DFT results

MACE-MPA-0 (machine-learned potential) predicts that Bi2PS2 (C2/m) has an enthalpy of formation of -0.2 eV atom⁻¹.
r²SCAN+D3(BJ) gives C2H5F6N2As (No. 14) a me* of 1.19 mₑ.
DFT (LDA) gives Mn2PbAl (P4/mmm) (remark: doubtful: the cells may differ in a second way, such as a distortion that only some of them made, so their differences needn't come from the stated change) a largest on-site spin moment of 3.333 Bohr magnetons.
DFT-PBEsol predicts that Zr4CrMn3 (No. 123) (on the lattice of Mo4CrMn3) has a calculated band gap of 0.0 eV.
DFT-HSE06 gives Hf5In4Al (P4/mmm) a cell volume per atom of 21 Å³ per atom.
PET-OMat-S (machine-learned potential) gives TaPdHg2 (No. 123) a shear modulus (VRH average) of 32.27 GPa, an E_Hill of 89.27 GPa, a second-order elastic constant C11 of 151.0 GPa, a second-order elastic constant C12 of 122.7 GPa, a second-order elastic constant C13 of 114.4 GPa and a second-order elastic constant C33 of 142.7 GPa.
DFT-r2SCAN gives AsVO4 (No. 88) a me* of 0.85 mₑ.
PET-OMAD-S (machine-learned potential) predicts that ordered Zr0.75Ti0.25Se (No. 43) (-2.4% biaxial strain in the (100) plane, other dimensions held) has an elastic strain energy of 21.06 meV per atom and an average of the two in-plane principal stresses (tension taken as positive) of -7.979 GPa.
r²SCANh gives hexagonal Al4SiC4 (-1% uniaxial strain along [0001]) a calculated smallest direct gap of 2.744 eV. When unstrained Al4SiC4 (hexagonal wurtzite-type Al4SiC4, P63mc) is measured, the smallest direct gap is 3.2 eV (phase modulated spectroscopic ellipsometry).
DFT-HSE06 gives ordered Sn0.5Ge2.5Pb (No. 25) (-0.75% uniaxial strain along [001]) a mean density of states in a window of roughly ±0.2 eV centred on EF of 0.085 states/eV per atom.
vdW-DF3-opt1 gives RbInAsH (No. 186) a lowest optical-branch frequency at the BZ center (negative for an imaginary mode) of 41.71 cm-1.
vdW-DF-C09 gives Hf2ReS3Se3 (Cm) a mean density of states in a window of roughly ±0.2 eV centred on EF of 0.241 states/eV per atom.
r²SCAN+D4 gives SeS (selenium monosulfide) (No. 1) (at 3 GPa) a me* of 0.78 mₑ.
DFT-HSE06 gives Mn3Si (Pm-3n) (at 4 GPa) a mean density of states in a window of roughly ±0.2 eV centred on EF of 0.401 states/eV per atom, a DOS spin polarization near EF of -50.96 % and a largest on-site spin moment of 3.971 Bohr magnetons. In the lab, Mn3Si (Heusler type, Fm-3m) at ambient pressure shows an ordered moment of 2 μB (for Mn, Mn I site, approximate).
DFT-PBEsol gives Nb2Pd3Ag (No. 99) (remark: doubtful: the cell is unstable against strain in DFT) a second-order elastic constant C11 of 197.4 GPa, a second-order elastic constant C12 of 246.2 GPa, a second-order elastic constant C13 of 152.2 GPa, a second-order elastic constant C33 of 324.7 GPa and a second-order elastic constant C44 of 83.41 GPa.
GW (G₀W₀@r²SCAN) predicts that Y3TaO7 (No. 63) (+6.75% shear strain between [001] and [100]) has a calculated smallest direct gap of 5.402 eV.
DFT-PBEsol gives Mg4Rh2PtAu (No. 166) (-1% biaxial strain in the (0001) plane) a cell volume per atom of 15 Å³ per atom.
r²SCAN+rVV10 gives CaMnCl4 (No. 10) a bulk modulus B of 21 GPa.
r²SCAN+SOC gives Ti4MoGeSi2 (Imm2) (-2.4% biaxial strain in the (001) plane) a mean density of states in a window of roughly ±0.2 eV centred on EF of 0.597 states/eV per atom.
DFT-r2SCAN predicts that Hf5Te4 (No. 87) (+1% biaxial strain in the (001) plane) has a mean density of states in a window of roughly ±0.2 eV centred on EF of 0.509 states/eV per atom, an elastic strain energy of 1.514 meV per atom and an average of the two in-plane principal stresses (tension taken as positive) of 0.882 GPa.
DFT-PBEsol predicts that HfZr2PdNi3Sb4 (No. 6) (on the lattice of HfZr2PdNi3As4) has a mean density of states in a window of roughly ±0.4 eV centred on EF of 0.404 states/eV per atom.
G0W0+BSE predicts that BClBrI (P21/m) (-0.5% biaxial strain in the (010) plane) has a binding energy of the first direct exciton of 2.565 eV, an EX (lowest bright state) of 5.160 eV and an index of refraction n at a wavelength of 589 nm accounting for electron-hole attraction of 1.712.
PET-OMat-S (machine-learned potential) gives Ni2Cu (No. 164) (-1.5% biaxial strain in the (0001) plane) an elastic strain energy of 6.350 meV per atom and an average of the two in-plane principal stresses (tension taken as positive) of -6.352 GPa.
DFT-PBEsol gives RuAsSe (No. 4) a cell volume per atom of 17 Å³ per atom.